First-principles data

- Na4MgTe2Cl2 [I4/mmm]: r²SCAN bulk modulus 29 GPa
- Pb4Zr2HfTiO12 [#38]: SCAN computed band gap E_g 2.59 eV
- ZrTiInN [P-6m2]: SevenNet-0 (machine-learned potential) (remark: without LO-TO splitting) maximum zone-center phonon frequency (no LO-TO splitting) 474 cm^-1
- AlP (aluminum phosphide) [#44], neutral phosphorus vacancy, Al-rich chemical potentials, 32 atoms per supercell, biaxial ε_∥ = -1% in (110): PBEsol+D3(BJ) (remark: doubtful: it includes the strain energy of another functional's geometry) energy of formation 3.26 eV
- CuZr2 [#139], (001) surface, 16.6 Å thick film: r²SCAN specific surface energy 2.30 J/m^2
- M-YTaO4 [C2/c], Ca substituting for Y, 1 in 4: LDA (remark: doubtful) total spin magnetic moment of the cell 0.333 μ_B, maximum atom-resolved spin moment 0.035 μ_B
- Au2CuSn3 [#167]: r²SCAN+SOC D(E) averaged from about 0.4 eV below to about 0.4 eV above E_F 0.328 states/eV per atom
- ScBN2 [C2/m], (001) surface, 4.9 Å film: GGA-PBE computed band gap E_g 0.00 eV
- BeTiB [P-6m2], neutral Ti vacancy, 24-atom cell: GGA-PBE average displacement of first-nearest-neighbor atoms away from the defect site -0.022 Å, largest atomic shift in the host crystal 0.174 Å
- CsCl-type iron monoaluminide, (110) surface, 10.2 Å thick film: optB86b-vdW total magnetic moment per atom 0.62 Bohr magnetons per atom
- Sn3SSeTe [#156], neutral tin vacancy (next to 3 S and 3 Se), simulation box of 24 atoms: LDA computed largest energy gap near the Fermi level 0.204 eV, computed HOMO-LUMO gap 0.000 eV
- alpha-CeIr2Si2, (100) surface, 4.1 Å thick film: GGA-PBEsol mean nearest-neighbour (NN) spacing 2.422 Å, slab thickness d between the centres of the outermost atoms 2.521 Å, minimum atomic pair distance r_min 2.319 Å
- hcp Ru [P63/mmc], (11-20) surface, 6.8 Å film: GGA-PBE mean nearest-neighbour (NN) spacing 2.586 Å, slab thickness d between the centres of the outermost atoms 5.214 Å, minimum atomic pair distance r_min 2.578 Å
- r-boron nitride, 2D sheet, thickness 1 layer: r²SCAN+rVV10 conduction band minimum below the vacuum level 0.86 eV; vs observed: BN (cubic, F-43m): electron affinity = -0.3 eV
- CuCrSe2 (copper chromium diselenide) [#160], (11-20) surface, 3.7 Å thick film: r²SCAN (remark: doubtful: it includes the strain energy of another functional's geometry) specific surface energy 0.48 J/m^2
- Pt3NiSi4 [#6], germanium dopant on a silicon site (next to 2 Ni and 4 Pt), substitution level 1/16: r²SCAN (remark: doubtful: it includes the strain energy of another functional's geometry) ΔE_sub 0.53 eV
- PtCoSi4 [#166], (11-20) surface, 7.7 Å thick film: GGA-PBE (remark: doubtful: it includes the strain energy of another functional's geometry) specific surface energy 1.32 J/m^2
- InScSe3 [#194], (11-20) surface, 8.6 Å thick film: GGA-PBE computed lowest direct band-gap energy E_dir 1.066 eV
- CsRb3 [#225], (110) surface, 12.0 Å thick film: GGA-PBEsol mean nearest-neighbour (NN) spacing 4.849 Å, slab thickness d between the centres of the outermost atoms 8.530 Å, minimum atomic pair distance r_min 4.826 Å
- SnSiC2 [P3m1], neutral Sn-on-Si antisite (site 3 of 3), 36-atom cell: GGA-PBEsol computed largest energy gap near the Fermi level 0.740 eV, computed HOMO-LUMO gap 0.740 eV
- GeSb2SeTe3 [#160], 2D sheet, thickness 1 layer: r²SCAN+rVV10 (remark: doubtful: it includes the strain energy of another functional's geometry) formation energy -0.10 eV per atom
- YLuCl6 [#5]: PBE+D3(BJ) formation energy -2.40 eV per atom
- InGa2AlP4 [#8], (010) surface, 7.8 Å thick film: HSE06@PBE VBM depth below vacuum 5.95 eV
- orthorhombic germanium selenide, 2D sheet, 2L: HSE06@PBE computed lowest direct band-gap energy E_dir 1.559 eV; vs observed: GeSe (Pnma): smallest direct gap = 1.52 eV (nanostructure, 4 layers, diffuse reflectance)